1. fluorite-type PtSn2 (Fm-3m): rMS-RPBEl energy of formation -0.51 eV per atom
2. Sb4Se4I3Cl (No. 8): HSE06+D3(BJ) energy of formation -0.47 eV per atom
3. CaBa2Te3 (No. 164): DFT (PBEsol) energy of formation -1.72 eV per atom
4. CaLiP (No. 189): SCAN (remark: doubtful: it includes the strain energy of another functional's geometry) energy of formation -1.18 eV per atom
5. In2Rh (No. 225): RPA@r²SCAN (remark: doubtful: it includes the strain energy of another functional's geometry) energy of formation -0.34 eV per atom
6. BaPdZnGa (R3m): r²SCAN+SOC energy of formation -0.54 eV per atom
7. Ga3AgCa (No. 119): vdW-DF3-opt1 (remark: doubtful: it includes the strain energy of another functional's geometry) energy of formation -0.40 eV per atom
8. GaPdZr2 (No. 123): SevenNet-l3i5 (machine-learned potential) (remark: doubtful: it relaxed to a cell whose proportions differ from the given one's by over 8%) energy of formation -0.63 eV per atom
9. CoBaSO (No. 11): rev-vdW-DF2 (remark: doubtful: it includes the strain energy of another functional's geometry) energy of formation -1.64 eV per atom
10. TiNb3TaN5 (No. 156): DFT (PBEsol) energy of formation -1.39 eV per atom
11. LaYGeMoO8 (I-4): DFT (r2SCAN) energy of formation -2.88 eV per atom
12. Zn4HfMg (No. 191): PET-OMAD-S (machine-learned potential) energy of formation -0.21 eV per atom
13. BiNbK2O6 (No. 225): DFT (PBEsol) energy of formation -1.91 eV per atom
14. Zn3MgSTe3 (No. 160): r²SCAN+D3(BJ)-ATM energy of formation -0.75 eV per atom
15. AlNaCs2H6 (No. 225): LAK energy of formation -0.35 eV per atom
16. LiRbI2O6 (No. 6): hybrid DFT (HSE06) energy of formation -0.84 eV per atom
17. Ga2InScN4 (No. 8): DFT (r2SCAN) energy of formation -0.55 eV per atom
18. MgZn4SeTe4 (Imm2): hybrid DFT (HSE06) (remark: doubtful: it includes the strain energy of another functional's geometry) energy of formation -0.75 eV per atom
19. CoCu2Ru2 (No. 71): DFT (PBEsol) energy of formation 0.25 eV per atom
20. Ba2Zn2AsSbF2 (P4mm): DFT (PBEsol) energy of formation -1.85 eV per atom
21. InAg2Au3 (No. 187): hybrid DFT (HSE06) (remark: doubtful: it includes the strain energy of another functional's geometry) energy of formation 0.02 eV per atom
22. W2YB6 (No. 191): DFT (PBEsol) energy of formation -0.36 eV per atom
23. Be2HgSSe2 (Cmc21): r²SCAN+rVV10 (remark: doubtful: it includes the strain energy of another functional's geometry) energy of formation -0.75 eV per atom
24. PtCo (No. 129): DFT (PBEsol) energy of formation -0.04 eV per atom [experimental value: PtCo (P4/mmm): formation enthalpy -25 kJ/mol (thermochemical compilation)]